Computed values

crystal & symmetry & system & theory & mean atomic volume [A^3/atom] & measured \\
\hline
monoclinic La2Si2O7 & C2/c & - & HSE06 & 12.9 & La2Si2O7 (P-1): volume = 13.17 Å³/atom (diffraction) \\
Ge-IV & - & - & r2SCAN & 21.1 & Ge (Fd-3m): volume = 22.63 Å³/atom (diffraction) \\
monoclinic In2SiTe5 & P21 & - & r²SCAN+rVV10 & 34.4 & - \\
Ru2Ag3As5 & Pm & - & r²SCAN+rVV10 & 17.2 & - \\
monoclinic NiFeHTeO6 & P21 & - & r²SCAN+U & 9.9 & - \\
trigonal ZnPdGa2Te5 & P3m1 & - & r²SCAN+rVV10 & 28.0 & - \\
hexagonal ZrO & P63/mcm & non-spin-polarized & r2SCAN & 12.8 & ZrO (Fm-3m): volume = 12.33 Å³/atom (diffraction) \\
Rb3CaY3Te7 & R3m & - & r²SCAN+rVV10 & 36.4 & - \\
triclinic NbSiO4 & P1 & - & r2SCAN & 13.6 & - \\
rhombohedral K2Na2CdSbAs & R3m & - & r2SCAN & 36.0 & - \\
Ti3AuSb5 & Pnma & - & r²SCAN+rVV10 & 21.0 & - \\
tetragonal BaB2C2 & I4/mcm & - & r²SCAN+rVV10 & 13.2 & - \\